| compound | symmetry | case | method | computed Eg [eV] | measured |
|---|---|---|---|---|---|
| SbSe2Tl | P1 | - | HSE06 hybrid DFT | 1.4 | SbSe2Tl (monoclinic, P21): band gap = 0.82 eV (single crystal) |
| I11Na7Sn2 | C2/m | - | r2SCAN meta-GGA | 1.9 | - |
| Tl4OF2 | C2/m | - | DD-r²SCANH with spin-orbit coupling | 1.9 | - |
| Mo3O16Ti3Zn4 | Pmc21 | - | r²SCANh | 2.5 | - |
| AsCl3P2Si3 | P31m | start: r²SCAN | GW (G₀W₀@r²SCAN) | 3.7 | - |
| hexagonal cadmium telluride | - | - | GW (G₀W₀@r²SCAN) | 1.8 | CdTe (P63mc): band gap = 1.47 eV (film, UV-Vis absorption) |
| barium cadmium pyrophosphate (BaCdP2O7) | P-1 | - | G0W0 with spin-orbit coupling | 7.0 | - |
| Cs2GeMgSe4 | I-42m | - | GW (G₀W₀@r²SCAN) | 3.9 | - |
| I-copper tungsten selenide | - | - | HSE06 hybrid DFT | 1.9 | - |
| As2Ga2Sn | Imm2 | - | HSE06 hybrid DFT | 0.0 | - |
| cubic BaNbO3 | - | - | HSE06 hybrid DFT | 0.0 | - |
| Li4MgSb | P6/mmm | - | DFT (PBEsol) | 0.0 | - |
| BaS3Ta | P63/mmc | - | vdW-DF-cx | 0.0 | - |
| GaInMgSe4 | I-4 | - | DD-r²SCANH with spin-orbit coupling | 2.8 | - |
| ordered In0.5Ga0.5S | P-1 | - | r²SCAN+rVV10 | 1.9 | - |
| cubic perovskite rubidium calcium fluoride | - | - | r²SCAN+rVV10 | 7.4 | band gap = 10.9 eV |